DFT-r2SCAN run on FePd4 in #87, magnetic ordering: UUD finished: net spin moment = 0.31 μB per atom
DFT-HSE06 run on VCrPt6 in #187 finished: net spin moment = 0.48 μB per atom
DFT-HSE06 run on Cr2GaN in #166 finished: net spin moment = 1.45 μB per atom
PBEsol+SOC run on UFe2P2 in #129, (001) plane strained biaxially by +0.5% finished: net spin moment = 0.01 μB per atom
PBEsol+SOC run on Sc4ZrFe5 in P4/mmm, at 6 GPa finished: net spin moment = 0.29 μB per atom
DFT (LDA) run on CrRh2Sn in #139 finished: net spin moment = 0.00 μB per atom
DFT-r2SCAN run on LaFeO3 in Imma, +1.6% biaxial strain in the (001) plane finished: net spin moment = 0.99 μB per atom; vs measured: unstrained LaFeO3 (orthorhombic perovskite, Pnma): saturation moment per atom 0.0088 μB (single crystal, in a saturating field, weak ferromagnetic moment of canted antiferromagnet, bulk)
DFT-PBEsol run on FeRuZn6 in #63, [010], [001] shear strain component = +1.5% finished: net spin moment = 0.00 μB per atom
DFT-PBEsol run on Ba2IrCuO6 in #87 (remark: doubtful: a missing or small moment may come from starting with too little spin, or none) finished: net spin moment = 0.00 μB per atom
optB88-vdW run on CoPt3Al2 in #99, at the lattice parameters of CoNi3Al2 (remark: doubtful) finished: net spin moment = 0.09 μB per atom
DFT-HSE06 run on YCoGe in #194, at the lattice parameters of UCoGe finished: net spin moment = 0.24 μB per atom
MGGAC run on Sc2CoGa in #123 finished: net spin moment = 0.22 μB per atom
DFT-r2SCAN run on Mn5Ga2Al in #139 (remark: not the ground state; doubtful: it relaxed to a cell whose proportions differ from the given one's by over 8%) finished: net spin moment = 2.01 μB per atom
DFT-PBEsol run on Li3NpS4 in #69 finished: net spin moment = 0.25 μB per atom
DFT-r2SCAN run on Cu2FeAlO4 in #164, (10-10) plane strained biaxially by +1% finished: net spin moment = 0.62 μB per atom
DFT-HSE06 run on Ba2GaFe3O8 in P3 (remark: not the ground state) finished: net spin moment = 1.07 μB per atom
BLYP run on Fe5Pt3 in #139, at the lattice parameters of Fe5Co3 finished: net spin moment = 1.71 μB per atom
DFT (LDA) run on CoPd in #51, (001) in-plane biaxial strain of +3%, no out-of-plane cell relaxation finished: net spin moment = 1.11 μB per atom; vs measured: unstrained CoPd (Fm-3m): saturation moment per atom 1.16 μB (extrapolated to 0 K and infinite field, magnetic induction)
DFT-PBEsol run on MoInO4 in #65 finished: net spin moment = 0.17 μB per atom
DFT-r2SCAN run on Hf2VCr2N5 in R3m (remark: doubtful: the cells may differ in a second way, such as a distortion that only some of them made, so their differences needn't come from the stated change) finished: net spin moment = 0.20 μB per atom
DFT-PBEsol run on Pd3CoPtNi5 in #6 finished: net spin moment = 0.63 μB per atom
DFT-PBEsol run on L10 FePt in P4/mmm finished: net spin moment = 1.59 μB per atom; vs measured: net moment 1.7 μB/atom
OFR2 run on L21 MnCo2Sn finished: net spin moment = 1.26 μB per atom; vs measured: saturation moment per atom 1.27 μB
DFT-r2SCAN run on PbFe4As10O22 in P-1, -1% biaxial strain in the (001) plane (remark: not the ground state) finished: net spin moment = 0.54 μB per atom
DFT-r2SCAN run on VCrB4 in Pmma finished: net spin moment = 0.37 μB per atom
PBEsol+SOC run on Mn2CuGaN in P4/mmm (remark: not the ground state) finished: net spin moment = 1.08 μB per atom
HSE12s run on Cr2Se2ClI in #25, (001) plane strained biaxially by +2% finished: net spin moment = 1.00 μB per atom
DFT-PBEsol run on FeCo3Pt3 in Cm, on the lattice of FeCo3Ni3 finished: net spin moment = 0.90 μB per atom
DFT-r2SCAN run on Mn6NiBi2 in #189 (remark: doubtful) finished: net spin moment = 0.05 μB per atom
DFT-HSE06 run on murdochite-type Mg6MnO8, under uniaxial strain of +0.5% in the [001] direction finished: net spin moment = 0.20 μB per atom
r2SCAN+D3(BJ) run on C32H22CuN8O4S4 in #1, at 4 GPa finished: net spin moment = 0.01 μB per atom
rev-vdW-DF2 run on La2Mn3ZnSi4 in #115, FM state finished: net spin moment = 0.65 μB per atom